Simulation summary

According to DFT (PBEsol), ScTiSi (P4/nmm) has a V/N of 17.6 Å³ per atom. At the HSE06 hybrid DFT level, layered hexagonal MgMoN$_{2}$ (+2.25% shear strain between [0001] and [11-20]) shows a calculated E$_{g}$ of 1.25 eV. At the HSEsol level, Ti$_{2}$RuPdGa$_{2}$ (P$\bar{6}$m2) (at 12 GPa) shows a wavenumber of the lowest-lying optical phonon at the Brillouin zone centre (negative if imaginary) of 28.12 cm^-1. At the DFT (PBEsol) level, Ta$_{2}$O$_{5}$ (Cmmm) (+1.2% biaxial strain in the (100) plane) shows a calculated smallest direct gap of 2.737 eV. In the lab, unstrained Ta2O5 (Amm2) shows a band gap of 4.0 eV (powder, diffuse reflectance). At the DFT (PBEsol) level, KO$_{2}$Cl (Cmcm) shows a calculated E$_{g}$ of 2.12 eV. At the GAM level, KIrSe$_{2}$ (P$\bar{3}$m1) shows a Debye temperature from elastic wave velocities of 244.7 K. At the DFT (PBEsol) level, YZnP (P$\bar{6}$m2) (remark: without LO-TO splitting) shows a highest phonon wavenumber at q = 0 (without LO–TO splitting) of 342 cm^-1. At the MACE-MPA-0 (machine-learned potential) level, Ti$_{4}$TaMo$_{3}$Al$_{2}$ (P4mm) shows a V/N of 16.4 Å³ per atom. According to MN15-L, SnHfO$_{3}$ (P2$_{1}$/m) has an effective mass of electrons of 0.93 m_0. According to HSE06 hybrid DFT, Be$_{2}$ScWS$_{3}$O$_{3}$ (P1) has an E$_{f}$ of -1.67 eV per atom. According to DFT (PBEsol), KTlS$_{3}$ (Cmc2$_{1}$) (+1.12% shear strain between [001] and [010]) has a wavenumber of the lowest-lying optical phonon at the Brillouin zone centre (negative if imaginary) of 19.31 cm^-1. According to rev-vdW-DF2, Hf$_{2}$SnSTe$_{4}$Se (P1) (remark: doubtful: it includes the strain energy of another functional's geometry) has a mixing enthalpy with respect to Cm Hf$_{2}$SnSSe$_{5}$ and Cm Hf$_{2}$SnSTe$_{5}$ of 9.424 meV per atom. At the r2SCAN meta-GGA level, Mg8Cu2AlZn (P422) (-0.5% uniaxial strain along [001]) (remark: without LO-TO splitting) shows a highest phonon wavenumber at q = 0 (without LO–TO splitting) of 310 cm^-1. At the DFT (PBEsol) level, ScHfSn (P4/nmm) shows a room-temperature resistivity of 42.0 μΩ-cm. According to PBEsol+DMFT, RuO2 (P42/mnm) has a largest persistent d-electron local moment in the paramagnet of 0.676 Bohr magnetons, an instantaneous d-shell moment (maximum over sites) of 1.669 Bohr magnetons and a quasiparticle mass renormalization of 1.702. According to DFT-LDA, K₂AgIrCl₆ (P-3m1, #164) (remark: without LO-TO splitting) has a highest phonon wavenumber at q = 0 (without LO–TO splitting) of 337 cm^-1. According to HSE06 hybrid DFT, Ru$_{2}$Rh (I4/mmm) has a density of states N(E) averaged over approximately E$_{F}$ ± 0.2 eV of 0.690 states/eV per atom and an average band velocity magnitude at E$_{F}$ of 7.194 10⁵ m/s. At the PET-OMat-S (machine-learned potential) level, TbY2AuZn2 (P-3m1) shows a V/N of 23.1 Å³ per atom. At the DFT (PBEsol) level, Hf$_{2}$CCd (R3m) shows a V/N of 17.1 Å³ per atom. According to SOGGA, ordered Cs$_{0.5}$Rb$_{0.5}$InO (Cm) has an effective mass of electrons of 0.42 m_0. At the DFT-LDA level, Sr$_{2}$N$_{2}$Cl (C2/c) shows a density of states N(E) averaged over approximately E$_{F}$ ± 0.2 eV of 0.460 states/eV per atom. At the DFT-LDA level, LaPdMnGe$_{2}$ (I$\bar{4}$m2) (-1% biaxial strain in the (110) plane) shows a magnetic moment of 0.72 μB per atom. According to HSE06 hybrid DFT, BaPb2V6O18 (C2) (+1.5% shear strain between [001] and [010]) has a calculated smallest direct gap of 4.155 eV, an E(ε) − E(0) of 0.203 meV per atom and a shear stress of 0.283 GPa. At the PET-OMat-S (machine-learned potential) level, Al$_{2}$NP (R3m) (-3% biaxial strain in the (0001) plane) shows an E(ε) − E(0) of 17.73 meV per atom and an average in-plane stress (tensile positive) of -6.811 GPa.